Simulation summary

[DFT-HSE06] UReB₃ (P6₃/mmc), +2.4% uniaxial strain parallel to [112̄0]: theoretical band gap = 0.0 eV
[DFT-r2SCAN] Fe₄CoIn₂ (R3̄m), +1.5% axial strain along [0001] at fixed cross-section: theoretical band gap = 0.0 eV
[DFT-PBEsol] In₂Al₅P₅As₂ (R3m): theoretical band gap = 1.0 eV
[DD-r2SCANH] Li₂TeF₆ (P3̄1c): theoretical band gap = 6.9 eV
[HSE12] Cu₂Cr₃VS₈ (R3̄m): theoretical band gap = 0.0 eV
[MN12-SX] Na2CdZnF6 (Fm-3m): theoretical band gap = 4.6 eV
[HISS] FeNb₂TeS₅ (Cm): theoretical band gap = 0.0 eV
[evGW@r2SCAN] rutile tin dioxide, shear strain of +1.5% between the [110] and [001] directions: theoretical band gap = 3.6 eV; vs lab value: SnO2 (P42/mnm): band gap 3.5 eV (n-type electrode)
[CAM-B3LYP] KAgO₂ (Cmcm): theoretical band gap = 5.9 eV
[DFT (LDA)] YAlO₂S (P4mm), -3.6% biaxial strain parallel to (001): theoretical band gap = 3.2 eV
[DFT-r2SCAN] Ta4Pt5Pd (P4/mmm), +4.5% uniaxial strain along [100]: theoretical band gap = 0.0 eV
[GW (G0W0 from HSE06)] B6NP4As (P3m1): theoretical band gap = 1.5 eV
[GW (G0W0 from r2SCAN)] ordered Ba₀.₅Sr₀.₅AgO₄ (P1), fixed BaSrCu₂O₈ cell: theoretical band gap = 2.1 eV
[DFT-HSE06] ordered ScPSe₁.₅Te₁.₅ (Pm), under an applied pressure of 4 GPa: theoretical band gap = 0.4 eV
[DFT-HSE06] Rh8Ge (I4/mmm): theoretical band gap = 0.0 eV
[DFT-HSE06] TaHf₆ (I4/mmm): theoretical band gap = 0.0 eV
[revPBE0] indium tantalate (InTaO₄) (P1): theoretical band gap = 5.4 eV
[rSCAN] Zr₂CrAg (P4/mmm), -1% biaxial strain parallel to (001): theoretical band gap = 0.0 eV
[WC] cubic double perovskite Ba₂BiTaO₆, under an applied pressure of 10 GPa: theoretical band gap = 2.3 eV; vs lab value: Ba2BiTaO6 (R-3): band gap 3.2 eV (film, 40 nm, optical absorption)
[DFT-HSE06] hafnium germanate (HfGeO₄) (Cm): theoretical band gap = 4.8 eV
[DFT-HSE06] ordered Ta₀.₅Nb₀.₅WCo₄ (P3m1), -4.5% axial strain along [11̄00] at fixed cross-section: theoretical band gap = 0.0 eV
[B3PW91] ordered Cs₀.₅Rb₀.₅Br₀.₅I₀.₅ (P4/mmm): theoretical band gap = 5.4 eV
[r2SCANh] Y₂ZnSnO₆ (C2/m): theoretical band gap = 4.1 eV
[BEEF-vdW] Ni₃Sn₄ (P3̄m1): theoretical band gap = 0.0 eV; vs lab value: Ni3Sn4 (C2/m): band gap 0 eV (metallic, no gap)